1. CuPt-ordered Ga2PAs (R3m), (11-20) surface, 4.0 Å film: HSE06@PBE calculated band gap E<sub>g</sub> 2.44 eV; vs observed: bulk Ga2PAs (alloy, F-43m): band gap 2.0 eV (300 K)
2. Li<sub>4</sub>NH (001) (I4<sub>1</sub>/a), film thickness 4.9 Å: DFT (PBEsol) ionization energy 2.58 eV
3. AlInN<sub>2</sub> (11-20) (P3m1), film thickness 6.7 Å: PBE+D3 calculated band gap E<sub>g</sub> 1.12 eV; vs observed: Al0.5In0.5N (alloy, wurtzite, P63mc): optical gap 2.56 eV (film, sputtered on sapphire, degenerate n-type 10^20-10^21 cm-3, Burstein-Moss shifted)
4. NbVO<sub>4</sub> (110) (I4<sub>1</sub>md), film thickness 7.0 Å: WC D(E) averaged from about 0.2 eV below to about 0.2 eV above E<sub>F</sub> 0.456 states/eV per atom, spin polarization near E<sub>F</sub> 98.89 %, largest single-site spin moment (m<sub>max</sub>) 1.749 μB
5. InScYN<sub>3</sub> (010) (Imm2), film thickness 7.1 Å: DFT (PBE) ionization energy 3.88 eV
6. In<sub>2</sub>Al<sub>3</sub>GaN<sub>6</sub> (P3m1), Cd<sub>Ga</sub>, 1 of 4 replaced: DFT (PBE) (remark: doubtful) total magnetic moment per cell 0.250 μB, largest single-site spin moment (m<sub>max</sub>) 0.051 μB
7. orthorhombic ScLaO<sub>3</sub> (001), film thickness 11.3 Å: DFT (PBEsol) average nearest-neighbor distance 2.114 Å, geometric slab thickness excluding atomic radii 10.13 Å, separation of the closest pair of atoms 1.966 Å
8. Ag<sub>3</sub>Sb (100) (Pmmn), film thickness 7.2 Å: PBE+D3(BJ) work function Φ 4.52 eV
9. ZrHfC<sub>2</sub> (10-10) (R-3m), film thickness 5.7 Å: DFT (PBEsol) work function Φ 3.95 eV
10. Y2Sc2In2GaN7 (Imm2): DFT (r2SCAN) atomic volume 12.5 Å³/atom
11. SnGe<sub>7</sub> (R3m), V<sub>Ge</sub><sup>×</sup> (site 1 of 7), 32-atom supercell: DFT (r2SCAN) D(E) averaged from about 0.4 eV below to about 0.4 eV above E<sub>F</sub> 0.162 states/eV per atom
12. Sn<sub>2</sub>GeSSe<sub>5</sub> (Cm): HSE06@PBE calculated lowest direct bandgap 1.123 eV
13. NbCu<sub>3</sub>Se<sub>3</sub>S (R3m), V<sub>S</sub><sup>×</sup>, 32-atom cell, chemical potentials of the pure elements: DFT (PBE) E<sub>f</sub> 3.76 eV
14. Bi<sub>2</sub>Pt (100) (I4/mmm), film thickness 6.8 Å: DFT (PBEsol) E<sub>surf</sub> 0.71 J/m^2
15. Mn<sub>6</sub>YGe<sub>6</sub> (P6/mmm): MACE-MPA-0 (machine-learned potential) atomic volume 14.7 Å³/atom
16. B6P5N (P31m): DFT (PBEsol) (remark: doubtful: it includes the strain energy of another functional's geometry) ΔE<sub>f</sub> -0.42 eV atom⁻¹